Q: What does SevenNet-l3i5 (machine-learned potential) give for CoCuNi (space group No. 107) (remark: without LO-TO splitting)?
A: The highest phonon wavenumber at q = 0 (without LO–TO splitting) is 322 cm⁻¹.

Task: estimate the PBEsol result for BrCa₂Cl₅K₂ (space group No. 65) (remark: without LO-TO splitting).
Answer: highest phonon wavenumber at q = 0 (without LO–TO splitting) 280 cm⁻¹

Experiment gives InS (Pnnm) a highest zone-centre phonon of 317.6 cm⁻¹ (single crystal, 300 K, Raman scattering).
Q: What does LDA give for InS (space group No. 194) (remark: without LO-TO splitting)?
A: The highest phonon wavenumber at q = 0 (without LO–TO splitting) is 302 cm⁻¹.

Measurements on Si0.5Ge0.5 (diamond-type random alloy, Fd-3m) find a highest zone-centre phonon of 490 cm⁻¹ (film, 300 K, Raman scattering).
Task: estimate the PET-MAD-S 1.6 (machine-learned potential) result for wurtzite SiGe (space group P63mc) (-2.25% uniaxial strain along [1-100]) (remark: without LO-TO splitting).
Answer: highest phonon wavenumber at q = 0 (without LO–TO splitting) 418 cm⁻¹

Q: What does rev-vdW-DF2 give for Sn2SH2 (space group C2/m) (remark: without LO-TO splitting)?
A: The highest phonon wavenumber at q = 0 (without LO–TO splitting) is 1244 cm⁻¹.

Q: What does PBEsol give for CdCu₂Pb (space group No. 225) (remark: without LO-TO splitting)?
A: The highest phonon wavenumber at q = 0 (without LO–TO splitting) is 116 cm⁻¹.

Q: What does MACE-MPA-0 (machine-learned potential) give for B2 ScAl (space group Pm-3m) (remark: without LO-TO splitting)?
A: The highest phonon wavenumber at q = 0 (without LO–TO splitting) is 279 cm⁻¹.

Task: estimate the MACE-MPA-0 (machine-learned potential) result for GeTi2O6 (space group C222) (remark: without LO-TO splitting).
Answer: highest phonon wavenumber at q = 0 (without LO–TO splitting) 925 cm⁻¹

Q: What does PBE+D3 give for beta-BaCu₂S₂ (under uniaxial strain of -1% in the [100] direction) (remark: without LO-TO splitting)?
A: The highest phonon wavenumber at q = 0 (without LO–TO splitting) is 292 cm⁻¹.

Q: What does PET-MAD-S 1.6+D3(BJ) (machine-learned potential) give for Br₃Cl₃Cs₂Sn₂ (space group No. 25) (remark: without LO-TO splitting)?
A: The highest phonon wavenumber at q = 0 (without LO–TO splitting) is 212 cm⁻¹.

Q: What does PET-OMAD-S+D3(BJ) (machine-learned potential) give for In2SeS (space group R3m) (remark: without LO-TO splitting)?
A: The highest phonon wavenumber at q = 0 (without LO–TO splitting) is 269 cm⁻¹.

Q: What does SevenNet-l3i5 (machine-learned potential) give for C₂HfTi (space group No. 59) (remark: without LO-TO splitting)?
A: The highest phonon wavenumber at q = 0 (without LO–TO splitting) is 678 cm⁻¹.

Task: estimate the PBE result for cubic Cl₂Sr ((001) biaxial strain, ε = -1%) (remark: without LO-TO splitting).
Answer: highest phonon wavenumber at q = 0 (without LO–TO splitting) 178 cm⁻¹

Q: What does MACE-MPA-0 (machine-learned potential) give for LaNO₂Zr (space group No. 51) (remark: without LO-TO splitting)?
A: The highest phonon wavenumber at q = 0 (without LO–TO splitting) is 879 cm⁻¹.

Q: What does PET-OMat-S (machine-learned potential) give for BiCd₂Cl (space group No. 160) (remark: without LO-TO splitting)?
A: The highest phonon wavenumber at q = 0 (without LO–TO splitting) is 144 cm⁻¹.

Task: estimate the PET-OMat-S (machine-learned potential) result for Au₂CuSn (space group No. 187) (remark: doubtful: it relaxed to a cell whose proportions differ from the given one's by over 8%; without LO-TO splitting).
Answer: highest phonon wavenumber at q = 0 (without LO–TO splitting) 143 cm⁻¹

Task: estimate the SevenNet-l3i5 (machine-learned potential) result for HgSe₂Zn (space group No. 156) (under uniaxial strain of +2% in the [0001] direction) (remark: without LO-TO splitting).
Answer: highest phonon wavenumber at q = 0 (without LO–TO splitting) 179 cm⁻¹

Q: What does SevenNet-0 (machine-learned potential) give for Cd₂Mg₂Te₅Zn (space group No. 160) (remark: without LO-TO splitting)?
A: The highest phonon wavenumber at q = 0 (without LO–TO splitting) is 253 cm⁻¹.

Q: What does PET-MAD-S 1.6+D3(BJ) (machine-learned potential) give for LaOBiS2 (space group P4/nmm) (-0.75% uniaxial strain along [110]) (remark: without LO-TO splitting)?
A: The highest phonon wavenumber at q = 0 (without LO–TO splitting) is 500 cm⁻¹.

Task: estimate the MACE-MPA-0 (machine-learned potential) result for Ag₂NbO₆Ta (space group No. 5) (remark: without LO-TO splitting).
Answer: highest phonon wavenumber at q = 0 (without LO–TO splitting) 688 cm⁻¹

Task: estimate the PBE+D3(BJ) result for alpha-SnO (space group P4/nmm) (-1.6% biaxial strain in the (100) plane) (remark: without LO-TO splitting).
Answer: highest phonon wavenumber at q = 0 (without LO–TO splitting) 452 cm⁻¹

Q: What does PBEsol give for InN₂Sc (space group No. 156) (under uniaxial strain of +1% in the [1-100] direction) (remark: without LO-TO splitting)?
A: The highest phonon wavenumber at q = 0 (without LO–TO splitting) is 557 cm⁻¹.

Task: estimate the PET-MAD-S 1.6 (machine-learned potential) result for Cs₂CuI₆Sc (space group No. 225) (remark: without LO-TO splitting).
Answer: highest phonon wavenumber at q = 0 (without LO–TO splitting) 186 cm⁻¹

Task: estimate the r2SCAN result for LiBSiO4 (space group I-4) (remark: without LO-TO splitting).
Answer: highest phonon wavenumber at q = 0 (without LO–TO splitting) 1003 cm⁻¹